Simulation summary

We ran HSE06+D3(BJ) on the Cl_S defect in Sb₂SSe₂ in R3m (1 in every 7 substituted) and found that its calculated widest gap in the density of states around EF is 0.544 eV and its calculated energy gap between occupied and unoccupied states is 0.000 eV. Experimentally, Sb2SSe2 (alloy, Pnma) has a band gap of 1.25 eV (nanostructure, optical absorption). When a (001) slab of CoPd₂ in Immm (d_slab = 12.1 Å) is calculated with BLYP, the N(E) within ~0.2 eV of EF is 1.112 states/eV per atom, the DOS spin polarization near EF is -78.83 % and the largest atomic spin magnetic moment is 2.012 Bohr magnetons. We ran DFT (r2SCAN) on the (100) surface of TaSiP in P4/nmm (10.2 Å film) and found that its N(E) within ~0.2 eV of EF is 0.289 states/eV per atom. We ran DFT (r2SCAN) on Y₆Ge₂SbSe₃ in P-1 and found that its a-axis lattice constant is 4.173 Å, its b lattice parameter is 8.363 Å and its c-axis length is 9.329 Å. When the neutral V_C defect (next to 4 Mo and 2 W) in WMo₃C₄ in Pmn2₁ (cell size N_atoms = 32) is calculated with DFT-PBEsol, the N(E) within ~0.4 eV of EF is 0.290 states/eV per atom. When a (110) slab of Ti₂WAl in Fm-3m (d_slab = 4.5 Å) is calculated with AM05, the N(E) within ~0.2 eV of EF is 1.619 states/eV per atom. When SrLaIr₂Ga₂ in P-3m1 is calculated with optB86b-vdW, the N(E) within ~0.4 eV of EF is 0.590 states/eV per atom. When InGa₅N₆ in C2 is calculated with PET-OMat-S+D3(BJ) (machine-learned potential), the V/N is 12.2 Å^3/atom. We ran optPBE-vdW on Te substituting for Se in Ti3Se in P1 (1 in 8) (remark: doubtful: it includes the strain energy of another functional's geometry) and found that its ΔE_sub is 1.27 eV. We ran DFT (r2SCAN) on a (100) slab of Ag₂CuSn in Pmmn (d_slab = 6.9 Å) and found that its mean nearest-neighbour (NN) spacing is 2.827 Å, its vertical distance between the film's topmost and bottommost nuclei is 4.961 Å and its smallest interatomic separation is 2.772 Å. When LiRhS2 in P-3m1 is calculated with hybrid DFT (HSE06), the calculated band gap is 1.89 eV. We ran r²SCAN+SOC on a (0001) slab of Ba₃MnN₃ in P6₃/m (d_slab = 5.4 Å) and found that its work function φ is 2.30 eV.